BePd₂S₃ (I4̄m2) was studied in r²SCAN, where its crystallographic density Dx equals 5.06 g/cc, its formation energy ΔEcp relative to the most competing phases equals 11 meV atom⁻¹ and its cohesive energy equals 4.17 eV atom⁻¹.
a ZrMoN₂(112) slab (Pnma) was studied in r²SCAN, where its specific surface energy equals 2.01 J m⁻².
MgBe₂S₃ (Cmc2₁) was studied in r²SCAN+rVV10, where its cell volume per atom equals 16.7 Å³/atom.
SrCdO₂ (Pnma) was studied in HSE06, where its HSE06 Fermi surface complexity factor for electrons equals 1, its effective mass m* of electrons along the axis of smallest mass from the HSE06 hybrid functional equals 0.30 m0, its HSE06 electron effective mass along the heaviest direction equals 0.33 m0, its minimum vertical separation between the two lowest conduction bands near the CBM (HSE06) equals 1.49 eV, its assured Nv*K* for electrons (HSE06) equals 1 and its assured electron density-of-states effective mass (HSE06) equals 0.31 m0.
Within r²SCAN+U, VMoO₅F (P1̄) is found to have a net magnetic moment μ of 0.00 Bohr magnetons per atom.
Within optB86b-vdW, TiAg₂ (P3̄m1) is found to have a formation enthalpy of 0.07 eV atom⁻¹.
Within r²SCAN, Ra₃AlN₃ (P6₃/m) is found to have a formation enthalpy of -0.70 eV atom⁻¹.
When In3As2P (alloy, F-43m) is measured, the band gap is 0.7 eV (0 K, transmission edge and photoluminescence). In₃As₂P (Imm2) was studied in HSE06, where its calculated direct band gap equals 0.72 eV.
Within r²SCAN, Ca₄ZrN₃ (R3̄m) is found to have a formation enthalpy of -1.16 eV atom⁻¹.
Within PBEsol, ScTiRu₂ (P4/mmm) is found to have a cell volume per atom of 15.0 Å³/atom.
Bi2Hg4TaO3F7 (Pc) (wavelength: 633, thickness: 10) was studied in r²SCAN+rVV10, from the optical spectrum, where its Drude plasma energy ħω_p equals 3.72 eV.
AgMg₂InSe₄ (Cm) was studied in r²SCAN+rVV10, where its formation enthalpy equals -0.95 eV atom⁻¹.